Simulation summary

- orthorhombic uranium oxide (U3O8) [Cmmm], (100) face, 6.9 Å thick film: GGA-PBEsol (remark: doubtful) calculated band gap 0.00 eV [measured: U3O8 (Amm2): band gap = 1.89 eV (film, UV-vis spectroscopy)]
- orthorhombic silver gallium sulfide (AgGaS2) [Pmn21], (100) face, 7.8 Å thick film: vdW-DF3-opt1 (remark: doubtful: it includes the strain energy of another functional's geometry) surface energy 0.37 J/m²
- MgAl2Se4 [I-4], neutral Al interstitial, 35-atom cell: HSE06 calculated widest gap near the Fermi level 1.329 eV, calculated gap between filled and empty levels 0.614 eV, net spin moment of the cell 1 μB, largest spin moment on one atom 0.235 μB
- rutile VO2 [P42/mnm]: PBEsol+DMFT largest lasting moment of a d shell in the paramagnet 0.653 μB, largest instantaneous moment of a d shell 1.573 μB, mass enhancement of the quasiparticles 2.030
- trigonal manganese cobalt oxide (Mn2CoO6) [P-31m], freestanding sheet, N = 2 layers: rVV10 cleavage energy 0.73 J/m²
- monoclinic Fe8Ir intermetallic [C2/m]: r²SCAN net moment 2.43 μB per atom
- monoclinic FeCo4PdPt5Cu [Pm]: r²SCAN net moment 1.14 μB per atom
- trigonal MgZn5Se4Te2 [P31m], antimony replacing selenium (SbSe) (site 1 of 2), 1 of 12 replaced: r²SCAN calculated widest gap near the Fermi level 1.766 eV, calculated gap between filled and empty levels 0.000 eV
- orthorhombic Nb13Au3 intermetallic [Pmmm]: HSE06 density of states within about 0.4 eV of the Fermi level 0.846 states/eV per atom
- hcp Au, (11-20) face, 4.3 Å thick film: r²SCAN (remark: doubtful) density of states within about 0.2 eV of the Fermi level 0.357 states/eV per atom
- PtSSe [C2/m], sheet, 1 layer: HSE12 calculated smallest direct gap 2.591 eV
- NbWS3Se, sheet: r²SCAN (remark: doubtful) work function 5.99 eV
- rhombohedral yttrium indium selenide (YInSe2) [R3m]: GGA-PBEsol energy of formation -1.27 eV per atom
- orthorhombic scandium gallium telluride (Sc5Ga2Te) [Fmmm], neutral gallium vacancy (VGa), vs. pure elements, 32 atoms/cell: LDA (remark: doubtful: it includes the strain energy of another functional's geometry) defect formation energy 2.67 eV
- orthorhombic nickel gallium germanide (Ni2GaGe2) [Pmmn], (100) face, 4.0 Å thick film: GGA-PBEsol surface energy 1.09 J/m²
- Au6AgIn2 [P42/mnm]: PET-OMAD-S (machine-learned potential) volume 17.7 Å³ per atom
- tetragonal nickel bismuth oxide (NiBi2O6) [P42/mnm], (001) face, 4.9 Å thick film: LDA (remark: doubtful: it includes the strain energy of another functional's geometry) surface energy 1.33 J/m²
- hexagonal In2SeS [P63mc], freestanding sheet, N = 4 layers: LDA hole mass (harmonic mean over directions) 2.867 m_e
- tetragonal Sc2CuGa2 intermetallic [P4/mbm]: GGA-PBEsol density of states within about 0.2 eV of the Fermi level 0.654 states/eV per atom
- monoclinic IrAsTe [P21/c]: GGA-PBEsol lowest optical phonon at the zone centre (negative if imaginary) 90.67 cm⁻¹
- ZrTi3Ni4Ge4 [P-43m]: r2SCAN+rVV10 energy of formation -0.77 eV per atom
- tetragonal lanthanum palladium ruthenium germanide (La2Pd3RuGe4) [P-4m2], neutral lanthanum vacancy (VLa), 30-atom host supercell: r²SCAN mean outward shift of the defect site's first shell of neighbours -0.021 Å, largest shift of a host atom 0.090 Å
- hexagonal LaRh6Ge3As [P-6m2], bismuth replacing germanium (BiGe), 1 of 9 replaced: SCAN+rVV10 (remark: doubtful: it includes the strain energy of another functional's geometry) substitution energy 2.15 eV
- trigonal rubidium lithium titanium chloride (Rb2LiTiCl6) [P-3m1], neutral interstitial titanium (Ti_{i}), 30-atom host supercell: HSE06 (remark: doubtful) calculated widest gap near the Fermi level 1.896 eV